How well do first-principles methods describe Ba(BF4)2 (C2/m)?

Volume: calculated: DFT-PBE 13.49 Å³/atom; rev-vdW-DF2 12.75 Å³/atom; hybrid DFT (HSE06) 13.09 Å³/atom; DFT (r2SCAN) 12.6 Å³/atom; r²SCAN+rVV10 12.26 Å³/atom | measured: 12.61 Å³/atom (200 K, diffraction)